| Compound | Space group | Case | Functional | Remark | Result | experimental value |
|---|---|---|---|---|---|---|
| WTeO6 | P4/mmm | under 3 GPa | GGA-PBEsol | - | calculated direct gap Eg,dir 1.350 eV | - |
| intermetallic TiCo2Ni | P4/mmm | biaxially strained by +0.8% in the (100) plane | r²SCAN | doubtful | mean density of states in a window of roughly ±0.2 eV centred on EF 0.584 states/eV per atom; mean Fermi velocity ⟨vF⟩ 2.976 10⁵ m/s; spin polarization near EF -86.50 %; maximum local spin moment 1.270 μ_B | - |
| Ge3Si3N8 | R3 | - | PET-OMAD-S (machine-learned potential) | - | bulk modulus K 223 GPa | - |
| aluminium monotelluride (AlTe) | - | 2D sheet | GGA-PBEsol | - | ionization potential 4.84 eV | - |
| tantalum niobium vanadium nitride TaNbVN3 | P3m1 | under 8 GPa | GGA-PBEsol | - | cell volume per atom 9.6 Å³ per atom | - |
| magnesium yttrium arsenide Mg3Y2As4 | P-43m | - | GGA-PBE | - | hole eff. mass (directional harmonic avg.) 0.488 m₀ | - |
| ordered MnS0.5Se0.5 | P-6m2 | under 20 GPa | GGA-PBE | doubtful | mean density of states in a window of roughly ±0.2 eV centred on EF 0.359 states/eV per atom | - |
| ordered GeS0.5Se0.5 | R-3m | - | GGA-PBE | - | theoretical density 4.982 g/cc; mean nearest-neighbour (NN) spacing 2.755 angstrom; cell length a 3.925 angstrom; unit cell dimension c 19.21 angstrom; ⟨d⟩ from the Ge site to its 6 NNs 2.775 angstrom | - |
| α-tungsten monocarbide | - | - | GGA-PBEsol | - | mean density of states in a window of roughly ±0.2 eV centred on EF 0.146 states/eV per atom; intraband plasma frequency ωp (isotropic average) 3.352 eV; in-plane Drude plasma frequency 3.368 eV; intraband plasma energy for polarisation parallel to the c axis 3.320 eV; product of resistivity and electron mean free path, averaged over directions 24.52 10⁻¹⁶ Ω m²; resistivity–mean free path product in the basal plane 23.46 10⁻¹⁶ Ω m² | - |
| Al2B2N3As | Amm2 | - | GGA-PBEsol | - | formation energy per atom -0.38 eV atom⁻¹ | - |
| molybdenum(IV) selenide (MoSe2) | - | 2D sheet, uniaxial ΔL/L0 = +0.5% along the in-plane direction orthogonal to a shortest lattice vector | GGA-PBEsol | without LO-TO splitting | highest optical phonon frequency at Γ 355 cm-1 | - |
| alpha2-trititanium aluminide | - | biaxially strained by -0.75% in the (0001) plane | MACE-MPA-0 (machine-learned potential) | - | cell volume per atom 16.4 Å³ per atom | unstrained Ti3Al (P63/mmc): volume 16.72 Å³/atom (300 K, diffraction) |
| spinel LiTi2O4 | - | - | GFN1-xTB (tight binding) | - | cell volume per atom 8.0 Å³ per atom | volume 10.55 Å³/atom (diffraction) |
| indium aluminum antimonide In5AlSb6 | P3m1 | - | HSE | - | calculated direct gap Eg,dir 0.621 eV | - |
| titanium platinum nickel silicide TiPt2NiSi4 | Pm | biaxially strained by +2% in the (010) plane | LDA | - | mean density of states in a window of roughly ±0.2 eV centred on EF 0.622 states/eV per atom | - |
| ordered Ge0.75Si0.25 | P3m1 | +1.8% shear, axes [1-100] and [0001] | GFN1-xTB (tight binding) | - | lowest q = 0 optical phonon frequency ν_opt (minus sign if imaginary) 54.39 cm-1 | - |